Computed values

PBE run on Bi1 Cl1 Se1 (Pnma) finished: mean atomic volume = 32.0 Å^3/atom
r2SCAN+rVV10 run on Cl4 H4 N4 (P-1) finished: formation energy per atom = -0.05 eV atom⁻¹
r2SCAN run on LiScTiO4 (P2/c) finished: formation energy per atom = -3.29 eV atom⁻¹
r2SCAN+rVV10 run on Au1 Ni1 Rb1 S2 (C2/m) finished: mean atomic volume = 23.3 Å^3/atom
HSE06 run on Hf1 O2 (Pmn2_1) finished: calculated lowest direct bandgap = 5.82 eV, density ρ = 10.46 g/cm^3, energy relative to competing phases = 45 meV per atom; vs expt.: Hf1 O2 (monoclinic, P21/c): smallest direct gap = 5.61 eV (powder, 300 K, diffuse reflectance); Hf1 O2 (tetragonal, P42/nmc): density = 10.01 g/cm³ (theoretical density)
r2SCAN+U run on Cl8 Co1 Li5 (Immm) finished: total magnetic moment per atom = 0.00 Bohr magnetons per atom
HSEsol run on Ga1 Lu1 N2 (P3m1) finished: calculated lowest direct bandgap = 2.91 eV, density ρ = 9.01 g/cm^3, energy relative to competing phases = 231 meV per atom
r2SCAN+D4 run on Ge2H2O3 (Fd-3m) finished: density ρ = 3.86 g/cm^3, energy relative to competing phases = 152 meV per atom
r2SCAN+rVV10 run on Br1 I1 In1 (C2/c) finished: calculated lowest direct bandgap = 2.13 eV
HSE06 run on Mo2 O5 (C2/c) finished: mean atomic volume = 14.9 Å^3/atom
r2SCAN run on Cd2 Mg1 S4 Zn1 (I-4) finished: formation energy per atom = -1.05 eV atom⁻¹
r2SCAN run on CrO2 (Pbcn) finished: largest local moment = 1.87 Bohr magnetons, saturation magnetisation μ_0M_s = 0.84 T, spin polarization ratio at the Fermi energy (absolute value) = 100 %, energetic preference for ferromagnetism over the lowest-lying alternative ordering = 62 meV per magnetic atom; vs expt.: CrO2 (P42/mnm): saturation magnetisation = 0.647 T (298 K)
r2SCAN+D4 run on Cl3 O2 Sb1 (C2/c) finished: formation energy per atom = -0.58 eV atom⁻¹
r2SCAN run on YPt2Sn (P63/mmc) finished: density ρ = 12.31 g/cm^3, energy relative to competing phases = -32 meV per atom, cohesive energy (E_coh) = 5.77 eV atom⁻¹, density of states at the Fermi energy = 0.44 per eV per atom
r2SCAN+rVV10 run on La1 Na3 Sb2 (Pmn2_1) finished: formation energy per atom = -0.83 eV atom⁻¹
r2SCAN+rVV10 run on Bi3 I4 Sb1 (Cm) finished: mean atomic volume = 40.1 Å^3/atom
r2SCAN run on Gd2 Hf1 O5 (Cmcm) finished: formation energy per atom = -3.73 eV atom⁻¹
PBE run on Be3N2 (P63/mmc) finished: mean atomic volume = 6.9 Å^3/atom; vs expt.: Be3N2 (Ia-3): volume = 6.75 Å³/atom (diffraction)
PET-MAD run on B-Ta2O5 (C2/c), temperature: 1200 finished: mean linear thermal expansion coefficient from 300 to 1200 K by molecular dynamics with a universal interatomic potential = 5.7 10⁻⁶/K, largest minus smallest linear CTE along the crystallographic axes (300 to 1200 K, molecular dynamics with a foundation potential) = 3.3 10⁻⁶/K
HSE06 run on Nd3 O6 Tm1 (P3m1) (remark: 4f levels left out) finished: calculated band-gap energy = 5.44 eV
r2SCAN run on Na1 O1 Tl1 (P3m1) finished: calculated band-gap energy = 1.32 eV
r2SCAN+U run on F8 K3 Ni2 (Amm2) finished: mean atomic volume = 13.9 Å^3/atom
HSE06 run on Pt3 Rb2 Se4 (R-3m) finished: calculated band-gap energy = 2.20 eV
r2SCAN+U run on Cr1 F6 K1 Sr1 (P31c) finished: density ρ = 3.91 g/cm^3, energy relative to competing phases = 23 meV per atom
PBE run on Cu4 Si6 Zr3 (I4/mmm) finished: mean atomic volume = 15.2 Å^3/atom; vs expt.: volume = 15.17 Å³/atom (diffraction)
r2SCAN+U run on Co1 Cr2 Li3 O6 (C2/m) finished: calculated band-gap energy = 2.41 eV
PBE run on MgHPO3·H2O (Pmn2_1) finished: mean atomic volume = 12.0 Å^3/atom
r2SCAN run on Ba2 Mg1 Sb2 (Pmmn) finished: total magnetic moment per atom = 0.00 Bohr magnetons per atom
r2SCAN run on B6 Li1 Y2 (P6/mmm) finished: density ρ = 4.09 g/cm^3, cohesive energy (E_coh) = 5.63 eV atom⁻¹, density of states at the Fermi energy = 0.36 per eV per atom
HSE06 run on H6 K1 Li1 Mg2 (C2/m) finished: total magnetic moment per atom = 0.00 Bohr magnetons per atom
r2SCAN+rVV10 run on Br1 F1 Fe1 I1 (P4_2mc) finished: density ρ = 4.78 g/cm^3, cohesive energy (E_coh) = 3.36 eV atom⁻¹
PBE run on Al1 Te2 Tl1 (I4/mcm) finished: density ρ = 6.21 g/cm^3, energy relative to competing phases = -61 meV per atom, cohesive energy (E_coh) = 3.03 eV atom⁻¹